Computed values

[HSE06+D3] Zr2Sn2S5Se3 (P3m1), at 2 GPa: calculated smallest direct gap = 1.984 eV
[r²SCAN] MoIr (Pnma, no. 62), uniaxial [001] strain of -3%: longest distance from Ir to its first shell of neighbours = 2.810 Å, mean transverse strain = 0.886 %
[AM05] lead aluminate (P2₁/m, no. 11), using the CaAl₂O₄ cell parameters: calculated band gap = 3.0 eV
[GGA-PBEsol] MnCo₂Ni (I4̄m2, no. 119): density of states within about 0.2 eV of the Fermi level = 1.400 states/eV per atom, mean Fermi velocity = 1.903 10⁵ m/s, spin polarisation near the Fermi level = 29.88 %, largest spin moment on one atom = 1.811 μB, magnetocrystalline anisotropy (positive for an easy axis) = 0.047 meV/atom, magnetocrystalline anisotropy per volume (positive for an easy axis) = 0.731 MJ/m³
[SCAN] bismuth iridate pyrochlore, uniaxial [111] strain of +1.6%: calculated band gap = 0.0 eV; vs measured: unstrained Bi2Ir2O7 (Fd-3m): band gap 0 eV (a metal, no gap)
[HSEsol] Cr₆SnP (Pm3̄, no. 200): calculated band gap = 0.0 eV
[HSE06] In₂Ga₂STe₅ (Cm, no. 8): calculated band gap = 0.7 eV
[rVV10] C₄H₁₀N₄O₂ (P1̄, no. 2), 4 GPa (remark: doubtful: the cell isn't fully relaxed): mean electron mass = 1.92 m_e
[r2SCAN-L] CaPt₂ZnGa (P4/nmm, no. 129): energy of formation = -0.8 eV/atom
[r2SCAN+D3(BJ)] Ti₄O₄TeS₃ (I4mm, no. 107): volume = 15 Å³/atom
[r²SCAN] Ru₅Cu₂Ni (R3̄m, no. 166): net moment = 0.3 μB/atom
[r²SCAN] copper(I) sulfate (P2/c, no. 13) (remark: doubtful: it includes the strain energy of another functional's geometry): energy of formation = -0.9 eV/atom; vs measured: Cu2SO4 (Fddd): formation enthalpy -748 kJ/mol (298.15 K)
[GGA-PBEsol] columbite-type tin dioxide, uniaxial [001] strain of +2.4%: onset of strong absorption (10 per μm) = 3.309 eV, reflectance at 589 nm = 15.51 %, refractive index at 589 nm = 2.280, extinction coefficient at 589 nm = 0.189, refractive index at 193 nm = 2.260, extinction coefficient at 193 nm = 0.798; vs measured: unstrained SnO2 (tetragonal, P42/mnm): refractive index 1.997 (293 K)
[GGA-PBEsol] TaPd₂ (Immm, no. 71): transverse speed of sound in a polycrystal = 2.466 km/s, elastic Debye temperature = 332.0 K
[GGA-PBEsol] Co₄NiAl₃ (P4mm, no. 99): volume = 12 Å³/atom
[TM] VFeCoGe (P4mm, no. 99): net moment = 0.5 μB/atom; vs measured: VFeCoGe (alloy, Im-3m): saturation moment per atom 0.4481 μB (100 K, magnetization isotherm to 3 T)
[GGA-PBEsol] Zr4HfWN6 (C2/m): density of states within about 0.4 eV of the Fermi level = 0.327 states/eV per atom, shear modulus (Hill average) = 73.90 GPa, Young's modulus (Hill average) = 193.7 GPa, Poisson's ratio (Hill average) = 0.310, longitudinal speed of sound in a polycrystal = 5.598 km/s, transverse speed of sound in a polycrystal = 2.935 km/s
[r²SCAN] WCo₇ (Fm3̄m, no. 225): energy of formation = 0.1 eV/atom
[rev-vdW-DF2] Hf3ZrS8 (R-3m), +3.6% uniaxial strain along [1-100], other dimensions held: mean electron mass = 0.49 m_e
[r²SCAN] BaMnWO6 (P312): lattice constant a = 5.123 Å, lattice constant c = 5.730 Å, density = 6.021 g/cm³, mean distance to the nearest neighbour = 1.992 Å
[DD-RSH-CAM] ilmenite-type zinc metatitanate (R3̄, no. 148), +1% [0001] uniaxial strain, lateral dimensions fixed: calculated smallest direct gap = 5.996 eV; vs measured: unstrained ZnTiO3 (R-3): band gap 3.06 eV
[SevenNet-l3i5 (machine-learned potential)] TiNiAl₃ (P3m1, no. 156) (remark: without LO-TO splitting): top optical phonon = 397 cm-1
[HISS] HfPdPtAl (F4̄3m, no. 216): calculated band gap = 0.0 eV
[PET-OMat-S (machine-learned potential)] Ti₃Te₄ (R3̄, no. 148): elastic constant C44 = 13.27 GPa, Poisson's ratio (Hill average) = 0.303, longitudinal speed of sound in a polycrystal = 2.932 km/s, transverse speed of sound in a polycrystal = 1.559 km/s, elastic Debye temperature = 169.3 K
[HSE06] Pd₃Si (Pm3̄m, no. 221), using the Ni₃Si cell parameters: density of states within about 0.2 eV of the Fermi level = 0.154 states/eV per atom, mean Fermi velocity = 3.575 10⁵ m/s, shear modulus (Hill average) = 226.0 GPa, Young's modulus (Hill average) = 617.4 GPa, elastic constant C11 = 948.0 GPa, elastic constant C12 = 678.8 GPa
[rMGGAC] B2 strontium telluride: hole mass (harmonic mean over directions) = 0.318 m_e, median energy of the optical transitions = 5.370 eV
[HISS] BaAu2Si (R3m): density of states within about 0.2 eV of the Fermi level = 0.391 states/eV per atom, mean Fermi velocity = 6.476 10⁵ m/s
[r2SCAN+rVV10] SiSb₄Se₇ (P3̄m1, no. 164): volume = 26 Å³/atom
[r²SCAN] Rb2InBiI6 (Fm-3m): onset of strong absorption (10 per μm) = 1.323 eV, reflectance at 589 nm = 36.41 %, refractive index at 589 nm = 2.427, extinction coefficient at 589 nm = 1.877, refractive index at 193 nm = 2.303, extinction coefficient at 193 nm = 0.695
[r²SCAN] SrRuTeO6 (P312), -0.75% biaxial strain in the (0001) plane: volume = 14 Å³/atom
[r²SCAN] Ba₂Ag₂ZnO₂S₂ (I4/mmm, no. 139): hole mass (harmonic mean over directions) = 0.755 m_e
[rev-vdW-DF2] Sn₂As₂Se₅ (P3̄m1, no. 164), strained +3% in shear between [11̄00] and [0001] (remark: doubtful: the gap is so narrow that the bands may be crossed or inverted): calculated smallest direct gap = 0.207 eV